Simulation summary

Crystal	Symmetry	System	experiment	Method	Mean atomic volume [A^3/atom]
Ba2CrRuO6	P-3m1	-	-	r²SCAN	13.0
high-pressure clinoenstatite (MgSiO3)	C2/c	-	MgSiO3 (Pbca): volume 10.39 Å³/atom (diffraction)	r²SCAN	10.1
YTiN	Cmcm	-	-	r²SCAN	16.2
Sr<sub>2</sub>Fe<sub>3</sub>O<sub>6</sub>Te	I4/mmm	-	-	HSE	19.9
InSnGeN3	Pna21	no spin	-	r²SCAN+rVV10	16.3
Bi<sub>4</sub>Te<sub>5</sub>Se	P2/m	-	-	rev-vdW-DF2	33.9
Ca<sub>2</sub>La<sub>2</sub>O<sub>5</sub>	I4/mmm	-	-	r²SCAN	16.6
MgB<sub>4</sub>O<sub>7</sub> (magnesium tetraborate)	Iba2	-	-	r²SCAN+rVV10	9.5